First-principles data

compound & symmetry & case & theory & remark & atomic volume [Å3/atom] & experiment \\
\hline
barium peroxide & Cmcm & -1.2% axial strain in the [010] direction & GAM & doubtful: it relaxed to a cell whose proportions differ from the given one's by over 8% & 21.6 & unstrained BaO2 (I4/mmm): volume 16.33 Å³/atom (diffraction) \\
Rh₂ZnIn intermetallic & P4/mmm & (110) biaxial strain, ε = +2% & PET-OMat-S (machine-learned potential) & - & 15.7 & - \\
cesium calcium phosphide (CsCaP) & P4/nmm & - & PBEsol & - & 33.4 & - \\
SrLaCu intermetallic & Cmcm & - & HSE06 & - & 35.8 & - \\
platinum copper antimonide (Pt₆CuSb) & Fm-3m & - & r2SCAN+D3(BJ) & - & 15.3 & - \\
lutetium lead oxide (Lu₆Pb₃O₂) & I4/mmm & - & PBEsol & - & 22.5 & - \\
Cs₂ZnCl₂F₃ & Cmmm & - & SevenNet-l3i5 (machine-learned potential) & - & 24.5 & - \\
AuCuF6 & R-3 & - & r2SCAN & - & 14.0 & - \\